DFT (PBEsol) gives WMo<sub>3</sub>O<sub>12</sub> (space group Pm) an average electron effective mass of 0.85 m0.
WC predicts that half-Heusler LiMgBi (space group F-43m) has a calculated bandgap energy of 0.65 eV. Experimentally, it has a band gap of 0.4 eV (antifluorite type).
PET-OMAD-S (machine-learned potential) gives Ba<sub>2</sub>ZrTiO<sub>6</sub> (space group P4mm) ((001)-plane biaxial strain: +2%) an E(ε) − E(0) of 10.29 meV atom⁻¹ and an average in-plane stress (tensile positive) of 5.848 GPa.
HSE06@PBE predicts that CdLu<sub>2</sub>S<sub>4</sub> thiospinel (at the lattice parameters of MgLu<sub>2</sub>S<sub>4</sub>) has a calculated bandgap energy of 2.09 eV. Experiment gives unstrained CdLu2S4 (Fd-3m) a band gap of 2.5 eV (powder, 300 K, optical).
DFT-LDA predicts that FePtNi2 (space group Pmm2) has a calculated bandgap energy of 0.00 eV.
rev-vdW-DF2 gives HfZrO4 (space group Pc) (+1.5% biaxial strain in the (100) plane, other dimensions held) a calculated min. direct gap of 4.286 eV.
GFN1-xTB (tight binding) predicts that MgCdGa<sub>4</sub>O<sub>8</sub> (space group F-43m) has an isotropic shear modulus μ (Hill approximation) of 31.04 GPa, a Young's modulus E in the Hill approximation of 83.73 GPa, an elastic tensor component C<sub>11</sub> of 114.8 GPa, an elastic tensor component C<sub>12</sub> of 80.97 GPa, an elastic tensor component C<sub>44</sub> of 46.53 GPa and a ν<sub>H</sub> of 0.349.
DFT-LDA predicts that PbBrI (space group P3m1) (+1.6% biaxial strain in the (0001) plane, other dimensions held) has a calculated min. direct gap of 2.101 eV.